Computed values

1. trigonal Mo2WTaN4 (P3m1, no. 156), V_N^{×} center (next to 1 Mo and 3 W), 32-atom host supercell, chemical potentials taken from the elemental phases: MACE-MPA-0 (machine-learned potential) E_f 1.09 eV
2. trigonal In4Te2SeS (P3m1, no. 156), at a (0001) biaxial strain of -3%: PBE+D3(BJ) lattice parameter a 4.024 angstrom, c-axis lattice parameter 17.30 angstrom
3. beta-Ge3N4 (P63/m), (0001) surface, 7.7 Å film: HSE06@PBE theoretical E_g^dir 2.051 eV
4. monoclinic Ge3SiO8 (C2, no. 5): GGA-PBE mean Ge–neighbor distance (4 nearest neighbors) 1.763 angstrom
5. trigonal GeSSe (P3m1, no. 156), I_S center, 1 out of 9: PBE+D3(BJ) ΔE_sub -0.24 eV
6. Cs4HfZrI7Br5 (P1): GGA-PBEsol mean nearest-neighbor distance d_NN(Br) 2.595 angstrom
7. monoclinic Cd2SrSb2 (C2/m, no. 12): AM05 atomic volume 29.5 Å^3/atom [expt.: Cd2SrSb2 (P-3m1): volume = 30.04 Å³/atom (diffraction)]
8. tetragonal AlGaP2 (P-4m2, no. 115), (1 0 0) surface, 17.5 Å thick film: GGA-PBE mean NN distance 2.367 angstrom, film thickness measured between the outermost atomic centers 15.98 angstrom, separation of the closest pair of atoms 2.329 angstrom
9. orthorhombic NbTi3Si8 (Amm2, no. 38), As_Si center (next to 2 Nb, 4 Si and 2 Ti), x_As = 12.5%: PW91 density of electronic states g(E) within roughly 0.4 eV on either side of the Fermi level 0.432 states/eV per atom
10. Ga6Te3Se2S, nanosheet: HSE03 (remark: doubtful) ionization potential (IP) 5.93 eV
11. fcc Pt, V_Pt^{×} center, 27 atoms per supercell: r2SCAN meta-GGA density of electronic states g(E) within roughly 0.4 eV on either side of the Fermi level 1.400 states/eV per atom
12. Al2S3 (R-3c): GGA-PBEsol E_f -1.11 eV/atom [expt.: Al2S3 (P61): formation enthalpy = -172.9 kcal/mol (298 K, combustion microbomb calorimetry)]
13. orthorhombic SnPb4S5 (Immm, no. 71), V_S^{×} center (site 3 of 3), 30-atom host supercell, chemical potentials taken from the elemental phases: r2SCAN meta-GGA E_f 2.34 eV
14. rhombohedral InScY2N4 (R3m, no. 160): GGA-PBEsol electron effective mass 0.37 m₀
15. LaIrGe3 (I4mm), (100) surface, 11.2 Å film: GGA-PBE mean NN distance 2.599 angstrom, film thickness measured between the outermost atomic centers 9.213 angstrom, separation of the closest pair of atoms 2.392 angstrom
16. Al2Cu3, slab cut parallel to the (001) plane, ~10 Å thick ({103} of the parent tetragonal lattice): GGA-PBE electron work function 4.40 eV
17. orthorhombic MgNaF3 (Pnma, no. 62), V_F^{×} center (3-fold site), 40 atoms per supercell: r2SCAN meta-GGA total magnetic moment per cell 1 Bohr magnetons, largest on-site spin moment 0.019 Bohr magnetons
18. monoclinic ZnCdTe2 (Cm, no. 8), (0 1 0) surface, 6.6 Å thick film: r2SCAN meta-GGA ionization potential (IP) 5.47 eV
19. orthorhombic ZrBaO3 (Cmmm, no. 65), In_Zr center, 16.7% In-doped, under +0.8% (110) epitaxial strain: GGA-PBE lattice parameter a 5.979 angstrom, b 6.027 angstrom, c-axis lattice parameter 4.262 angstrom, ⟨d_NN⟩ (dopant site, 6-fold coordination) 2.187 angstrom, relative change in mean atomic volume 0.530 %
20. monoclinic W3MoZr2N6 (Cm, no. 8): BLYP (remark: doubtful: it includes the strain energy of another functional's geometry) E_f -0.76 eV/atom
21. tetragonal MoGeSi (I4mm, no. 107), (1 0 0) surface, 4.9 Å thick film: GGA-PBE surface energy γ 2.10 J m⁻²
22. CaF2 (Fm-3m), neutral F interstitial, 24-atom cell: optB88-vdW theoretical widest gap in the density of states around E_F 7.113 eV, theoretical energy gap between occupied and unoccupied states 0.000 eV [expt.: undoped CaF2 (Fm-3m): band gap = 12.0 eV (298 K)]
23. alpha-Sn (Fd-3m): PBE+D3 (remark: doubtful) density of electronic states g(E) within roughly 0.2 eV on either side of the Fermi level 0.085 states/eV per atom
24. H2P2ZrO6 (P-3m1), sheet, 1 layer: PBE+D3(BJ) distance between the outermost atomic planes 6.104 angstrom, lattice parameter a 5.478 angstrom
25. Sn2GeSiO8 (Cmm2), (100) surface, 9.6 Å film: SCAN (remark: doubtful: it includes the strain energy of another functional's geometry) surface energy γ 1.34 J m⁻²
26. rhombohedral Al2Sc3N5 (R-3m, no. 166): WC theoretical widest gap in the density of states around E_F 0.443 eV, theoretical energy gap between occupied and unoccupied states 0.443 eV
27. TaIrSi (Pnma), (010) surface, 7.6 Å film: GGA-PBE mean NN distance 2.477 angstrom, film thickness measured between the outermost atomic centers 6.113 angstrom, separation of the closest pair of atoms 2.352 angstrom
28. orthorhombic GaIn2P2As (Imm2, no. 44), (0 1 0) surface, 12.3 Å thick film: MACE-MPA-0+D3(BJ) (machine-learned potential) surface energy γ 0.85 J m⁻²
29. hexagonal Al2GaN3 (P63mc, no. 186), V_Al^{×} center (site 2 of 2), 48-atom host supercell, chemical potentials taken from the elemental phases: PET-OMat-S (machine-learned potential) E_f 8.66 eV
30. rhombohedral Mo3WZrHf (R3m, no. 160), W_Mo^{×} center, 24-atom host supercell, chemical potentials taken from the elemental phases: PET-OMAD-S (machine-learned potential) E_f -0.01 eV
31. tetragonal Mn2BaAs2 (I4/mmm, no. 139), (1 0 1) surface, 3.7 Å thick film: AM05 (remark: not the ground state) electron work function 3.40 eV
32. monoclinic MoW2GeSi5 (Cm, no. 8), (0 1 0) surface, 4.6 Å thick film: PET-OMAD-S (machine-learned potential) surface energy γ 2.12 J m⁻²